DFT results

Experiment gives Mn2AlB2 (Cmmm) an ordered moment of 0.71 μB (for Mn, 1.6 K, neutron powder diffraction).
Task: estimate the LDA result for Mn2AlB2 MAB phase.
Answer: N(E) within ~0.2 eV of EF 0.743 states/eV per atom, near-EF spin polarization 5.74 % and largest local spin magnetic moment μ_spin 0.101 μ_B

Task: estimate the WC result for AuAgAl (R3m) (+2.4% shear strain between [0001] and [11-20]).
Answer: N(E) within ~0.2 eV of EF 0.251 states/eV per atom and mean Fermi velocity ⟨vF⟩ 10.48 10⁵ m/s

Q: What does RPBE give for V2Co3Cu3 (C2/m, No. 12) (-1.5% [001] uniaxial strain)?
A: The N(E) within ~0.2 eV of EF is 0.637 states/eV per atom.

Q: What does revPBE give for MoReSe4 (P-6m2, No. 187)?
A: The N(E) within ~0.2 eV of EF is 0.558 states/eV per atom, the near-EF spin polarization is 17.14 % and the largest local spin magnetic moment μ_spin is 0.374 μ_B.

Q: What does rSCAN give for hcp Sc (P63/mmc, No. 194)?
A: The N(E) within ~0.2 eV of EF is 1.896 states/eV per atom.

Task: estimate the PBEsol result for Sn2Pb3Si3 (P3m1, No. 156).
Answer: N(E) within ~0.2 eV of EF 0.423 states/eV per atom

Q: What does PBE give for AuAg3 (Cmmm) (+3.6% shear strain between [010] and [100])?
A: The N(E) within ~0.2 eV of EF is 0.292 states/eV per atom, the E_strained − E_unstrained is 2.413 meV/atom and the σ_shear is 1.377 GPa.

Q: What does vdW-DF-C09 give for B2 MgAg (Pm-3m) (at 4 GPa)?
A: The N(E) within ~0.2 eV of EF is 0.264 states/eV per atom and the mean Fermi velocity ⟨vF⟩ is 13.54 10⁵ m/s.

Q: What does revPBE give for Ru3Co2Al5 (P2/m) (+1% uniaxial strain along [100])?
A: The N(E) within ~0.2 eV of EF is 0.641 states/eV per atom.

Q: What does SCAN give for TaNbTiN3 (Amm2, No. 38) (same cell size and shape as TaNbVN3)?
A: The N(E) within ~0.2 eV of EF is 0.467 states/eV per atom.

Task: estimate the PBEsol result for RuIr2Ni (P3m1, No. 156).
Answer: N(E) within ~0.2 eV of EF 1.199 states/eV per atom, mean Fermi velocity ⟨vF⟩ 3.568 10⁵ m/s, unscreened plasma energy averaged over polarisation directions 6.661 eV, free-carrier plasma energy in the ab plane 6.870 eV, ωp ∥ c 6.221 eV and ⟨ρλ⟩ (orientational average) 5.361 10⁻¹⁶ Ω m²

Task: estimate the LDA (VWN) result for CuNi3 (Pm-3m, No. 221) (under 2 GPa pressure) (remark: doubtful).
Answer: N(E) within ~0.2 eV of EF 1.301 states/eV per atom and near-EF spin polarization -43.66 %

Experimentally, Ti (P63/mmc) has a shear modulus of 44.7 GPa (298 K, ultrasonic sound velocities) and a Young's modulus of 103 GPa.
Q: What does PBE give for α-Ti?
A: The N(E) within ~0.2 eV of EF is 1.082 states/eV per atom, the GH is 45.82 GPa, the VRH-averaged elastic modulus E is 121.0 GPa and the energy relative to the face-centred cubic (fcc) structure is -57.67 meV/atom.

Q: What does r²SCAN give for B2 YCu?
A: The N(E) within ~0.2 eV of EF is 0.553 states/eV per atom and the mean Fermi velocity ⟨vF⟩ is 6.275 10⁵ m/s.

Task: estimate the PBEsol result for B4NPSb2 (R3m, No. 160) (under 1 GPa pressure).
Answer: N(E) within ~0.2 eV of EF 0.073 states/eV per atom

Q: What does PBEsol give for Nb4W3Mo (Pm, No. 6) (-3% (001) biaxial strain)?
A: The N(E) within ~0.2 eV of EF is 0.573 states/eV per atom.

Q: What does AM05 give for WC-type MoN (-1% [1-100] uniaxial strain)?
A: The N(E) within ~0.2 eV of EF is 0.530 states/eV per atom and the mean Fermi velocity ⟨vF⟩ is 6.448 10⁵ m/s.

Q: What does r²SCAN give for IrPt (R-3m)?
A: The N(E) within ~0.2 eV of EF is 1.226 states/eV per atom and the mean Fermi velocity ⟨vF⟩ is 5.188 10⁵ m/s.

Task: estimate the PBEsol+D3(BJ) result for alpha-AuO2F6 (-3% [100] uniaxial strain) (remark: doubtful: the average over energy may be far from the value at the Fermi level itself, and can even change the other way).
Answer: N(E) within ~0.2 eV of EF 0.895 states/eV per atom

Task: estimate the PBEsol result for InSb (Pmmn, No. 59).
Answer: N(E) within ~0.2 eV of EF 0.432 states/eV per atom and mean Fermi velocity ⟨vF⟩ 10.03 10⁵ m/s

Task: estimate the rSCAN result for Hf2VCN2 (Imm2, No. 44) (-4.5% (010) biaxial strain) (remark: not the ground state; doubtful).
Answer: N(E) within ~0.2 eV of EF 0.454 states/eV per atom

Q: What does r²SCAN give for TaNbN2 (Pmma, No. 51) (+1% strain along [010], no Poisson relaxation)?
A: The N(E) within ~0.2 eV of EF is 0.165 states/eV per atom, the E_strained − E_unstrained is 2.029 meV/atom and the uniaxial stress (+ tensile, − compressive) is 6.277 GPa.

Q: What does PBE give for Ni6BSi2 (P-62m, No. 189)?
A: The N(E) within ~0.2 eV of EF is 0.455 states/eV per atom.

Q: What does GFN1-xTB (tight binding) give for MoNbSe4 (P-6m2) (+1.6% biaxial strain in the (0001) plane, other dimensions held)?
A: The N(E) within ~0.2 eV of EF is 0.830 states/eV per atom, the E_strained − E_unstrained is 4.396 meV/atom and the average in-plane normal stress (+ tensile, − compressive) is 2.133 GPa.

Task: estimate the r²SCAN result for W2MoC3 (P-6m2, No. 187).
Answer: N(E) within ~0.2 eV of EF 0.164 states/eV per atom

Task: estimate the LDA result for BaHfP2 (R-3m) (at 1.5 GPa).
Answer: N(E) within ~0.2 eV of EF 0.202 states/eV per atom and mean Fermi velocity ⟨vF⟩ 5.825 10⁵ m/s

Q: What does PBE give for Ru2Br3I3 (Amm2, No. 38) (+1.6% (100) biaxial strain)?
A: The N(E) within ~0.2 eV of EF is 0.787 states/eV per atom.

Q: What does PW91 give for CSi3 (P3m1, No. 156) (+2.4% (0001) biaxial strain)?
A: The N(E) within ~0.2 eV of EF is 0.102 states/eV per atom.

Q: What does PBE give for Ge3C (P3m1, No. 156) (under +1.5% shear between [1-100] and [0001])?
A: The N(E) within ~0.2 eV of EF is 0.169 states/eV per atom.

Task: estimate the WC result for Co2InSn (P21) (at 4 GPa).
Answer: N(E) within ~0.2 eV of EF 0.824 states/eV per atom, near-EF spin polarization -63.76 % and largest local spin magnetic moment μ_spin 0.672 μ_B

Task: estimate the rev-vdW-DF2 result for YCl (R-3m, No. 166) (remark: doubtful: the average over energy may be far from the value at the Fermi level itself, and can even change the other way).
Answer: N(E) within ~0.2 eV of EF 1.662 states/eV per atom

Q: What does PBE give for AgZn (R-3m, No. 166)?
A: The N(E) within ~0.2 eV of EF is 0.291 states/eV per atom and the ΔE relative to the CsCl-type structure is 12.89 meV/atom.